Calculated properties

1. CuNiZr4 [#97], (001) surface, non-spin-polarized: DFT (r2SCAN) work function 4.07 eV
2. NdPdBi2 [P4/nmm], (101) surface: r2SCAN+rVV10 work function 4.35 eV
3. Sc2Co3Cu [R-3m], (10-17) surface: DFT (r2SCAN) work function 3.67 eV
4. AlB2-type ZrB2, (10-12) surface: DFT (r2SCAN) work function 3.85 eV; vs experiment: ZrB2 (P6/mmm): work function 3.6 eV (thermionic emission)
5. Th2CN [R-3m], (10-14) surface: DFT (r2SCAN) work function 1.69 eV
6. ZnHo2Sb4 [#115], (113) surface: DFT (r2SCAN) work function 4.35 eV
7. FeTcDy [#74], (001) surface: DFT (r2SCAN) work function 3.38 eV
8. Pd2BaO4 [#88], (211) surface: DFT (r2SCAN) work function 4.56 eV
9. NbHfAs [#62], (101) surface: DFT (r2SCAN) work function 3.72 eV
10. Al2ZnPd5 [#55], (041) surface: r2SCAN+rVV10 work function 4.82 eV
11. Co2MnAl [Fm-3m], (331) surface: DFT (r2SCAN) work function 4.44 eV
12. Hf3ZrN2 [C2/m], (100) surface: DFT (r2SCAN) work function 4.64 eV
13. Pd2Ge [I4/mmm], (101) surface: DFT (r2SCAN) work function 4.44 eV
14. EuGe2-type SrGe2, (01-11) surface: r2SCAN+rVV10 work function 3.76 eV
15. AlZn2Cu3 [#65], (131) surface: DFT (r2SCAN) work function 4.78 eV
16. VAl [P4/mmm], (100) surface: DFT (r2SCAN) work function 4.01 eV
17. Zr3GaC [Cmcm], (011) surface: DFT (r2SCAN) work function 3.57 eV
18. Mn2In2Ge [P-3m1], (0001) surface: DFT (r2SCAN) work function 4.21 eV
19. Hf2TiN [P63/mmc], (10-12) surface: DFT (r2SCAN) work function 3.85 eV
20. Y2SrO2 [#139], (103) surface: DFT (PBEsol) work function 2.85 eV
21. CaCuSi2 [Cmcm], (100) surface: DFT (r2SCAN) work function 3.60 eV
22. In4PdCa [#63], (150) surface: r2SCAN+rVV10 work function 3.96 eV
23. fcc Cu, (311) surface: DFT (r2SCAN) work function 4.47 eV; vs experiment: work function 4.42 eV ((311) face)
24. SnHf2C MAX phase [#194], (10-12) surface: DFT (r2SCAN) work function 3.67 eV
25. SmSbS [#129], (001) surface: DFT (r2SCAN) work function 5.05 eV
26. ordered ScMg0.5Zn1.5 [#123], (102) surface: DFT (r2SCAN) work function 3.80 eV
27. Y3Co3Ga8 [Immm], (001) surface: DFT (r2SCAN) work function 3.74 eV
28. AlCr2B2 MAB phase, (041) surface: DFT (r2SCAN) work function 4.72 eV
29. FeCo2 [P4/mmm], (102) surface: DFT (r2SCAN) work function 4.47 eV
30. Fe8Co2Si [C2/m], (112) surface: DFT (r2SCAN) work function 4.33 eV
31. kappa-CoMo4Hf9, (0001) surface, non-spin-polarized: DFT (r2SCAN) work function 3.18 eV
32. V3Ta [#225], (110) surface: DFT (r2SCAN) work function 4.65 eV